First-principles data

CoAg6Al [P4/mmm], +1.5% (001) biaxial strain
functional: DFT-PBEsol
N(E) within ~0.4 eV of EF: 0.607 states/eV per atom
highest spin magnetic moment among all atomic sites: 1.668 μ_B
strain energy: 2.308 meV/atom
avg. in-plane stress (+ = tension): 1.490 GPa

Co5Ni2Si2Ge2 [P3m1], under uniaxial strain of -1% in the [11-20] direction
functional: DFT-PBEsol
N(E) within ~0.4 eV of EF: 0.919 states/eV per atom
DOS spin polarization near EF: -4.28 %
highest spin magnetic moment among all atomic sites: 0.125 μ_B
strain energy: 0.607 meV/atom
tension-positive uniaxial stress: -1.600 GPa

V4S5Se2Te [P3m1]
functional: r2SCAN+D3(BJ)
N(E) within ~0.4 eV of EF: 0.329 states/eV per atom
DOS spin polarization near EF: -23.08 %
highest spin magnetic moment among all atomic sites: 1.070 μ_B

SrMn7O12 [Im-3], -2% biaxial strain in the (001) plane
functional: DFT-r2SCAN
remark: doubtful: two programs disagree under PBEsol
N(E) within ~0.4 eV of EF: 0.148 states/eV per atom

HfTi2Zn2Al2 [C2/m], +0.75% (001) biaxial strain
functional: WC
N(E) within ~0.4 eV of EF: 0.762 states/eV per atom

MnRh2WO8 [P2/m]
functional: OFR2
N(E) within ~0.4 eV of EF: 0.408 states/eV per atom
DOS spin polarization near EF: 20.94 %
highest spin magnetic moment among all atomic sites: 2.802 μ_B

FeGe2 [P4/mmm], ferromagnetic (110) planes stacked antiferromagnetically
functional: DFT-HSE06
N(E) within ~0.4 eV of EF: 0.369 states/eV per atom
highest spin magnetic moment among all atomic sites: 2.354 μ_B
observed: FeGe2 (tetragonal Al2Cu type, I4/mcm): ordered moment 1.2 μB (for Fe)

Pt3O4 [Pm-3n], -1.5% uniaxial deformation along [001], cell otherwise fixed
functional: DFT-r2SCAN
remark: doubtful
N(E) within ~0.4 eV of EF: 0.599 states/eV per atom

TaNb3N4 [C2/c]
functional: LDA (VWN)
N(E) within ~0.4 eV of EF: 0.212 states/eV per atom

LaB6 [P4/mmm], cell parameters taken from PuB6
functional: DFT-HSE06
N(E) within ~0.4 eV of EF: 0.110 states/eV per atom

Nb2Ni [Cmmm], ordered Amm2 structure
functional: DFT-HSE06
N(E) within ~0.4 eV of EF: 0.804 states/eV per atom

SrCr4Se8 [R-3m], ISPIN = 1
functional: DFT-r2SCAN
N(E) within ~0.4 eV of EF: 1.437 states/eV per atom
total energy with respect to the ferromagnetically initialized calculation: 1667 meV per Cr atom

magnetite (Fe3O4) [Fd-3m], under uniaxial strain of -1% in the [110] direction
functional: MS-PBEl
N(E) within ~0.4 eV of EF: 0.313 states/eV per atom
DOS spin polarization near EF: -87.01 %
highest spin magnetic moment among all atomic sites: 3.767 μ_B
observed: unstrained Fe3O4 (Fd-3m): ordered moment 3.82 μB (single crystal, for Fe, 298 K, A (tetrahedral) site, 1.2% Ti, room temperature uncertain)

Zr8Ir5RhPd2 [Cm]
functional: DFT-r2SCAN
N(E) within ~0.4 eV of EF: 0.667 states/eV per atom

IrGa [Pnma]
functional: DFT-r2SCAN
N(E) within ~0.4 eV of EF: 0.485 states/eV per atom

ZrMn6GaSn5 [P-6m2], cell parameters taken from ZrMn6GaPb5
functional: DFT-r2SCAN
N(E) within ~0.4 eV of EF: 0.564 states/eV per atom
DOS spin polarization near EF: -27.33 %
Voigt–Reuss–Hill shear modulus: 38.70 GPa
polycrystalline Young's modulus (Hill): 91.60 GPa
elastic stiffness constant C11: 100.1 GPa
elastic stiffness constant C12: 21.12 GPa

WMo2NbSe8 [P3m1]
functional: r2SCAN+D3(BJ)
N(E) within ~0.4 eV of EF: 0.221 states/eV per atom
Voigt–Reuss–Hill shear modulus: 33.79 GPa
polycrystalline Young's modulus (Hill): 83.16 GPa
elastic stiffness constant C11: 180.1 GPa
elastic stiffness constant C12: 47.92 GPa
elastic stiffness constant C13: 11.14 GPa

PtCo2Ni2Si10 [R3m]
functional: DFT-PBEsol
N(E) within ~0.4 eV of EF: 0.194 states/eV per atom

Ca2In [Pnma], -1% (001) biaxial strain
functional: optB88-vdW
N(E) within ~0.4 eV of EF: 0.804 states/eV per atom
strain energy: 1.210 meV/atom
avg. in-plane stress (+ = tension): -0.639 GPa

TiPbC2 [P3m1]
functional: rev-vdW-DF2
N(E) within ~0.4 eV of EF: 0.274 states/eV per atom

C4H9Sb7 [P21/m]
functional: MS0
remark: doubtful: the cells may differ in a second way, such as a distortion that only some of them made, so their differences needn't come from the stated change
N(E) within ~0.4 eV of EF: 0.125 states/eV per atom

Al3P2As [C2/m], ordered C2/m structure
functional: DFT (LDA)
N(E) within ~0.4 eV of EF: 0.338 states/eV per atom

Hf2TaZrS8 [P3m1]
functional: DFT (LDA)
N(E) within ~0.4 eV of EF: 0.238 states/eV per atom

Zr4HfAlN6 [C2/m], -0.5% (001) biaxial strain
functional: MVS
N(E) within ~0.4 eV of EF: 0.249 states/eV per atom